Se<sub>3</sub>Zr [P2<sub>1</sub>/m] by r2SCAN+rVV10 → lattice constant a 5.440 Å, b 3.763 Å, cell length c 9.487 Å [experimental value: a = 5.415, b = 3.753, c = 9.473 Å (295 K, powder X-ray diffraction, on the paper's own axes)]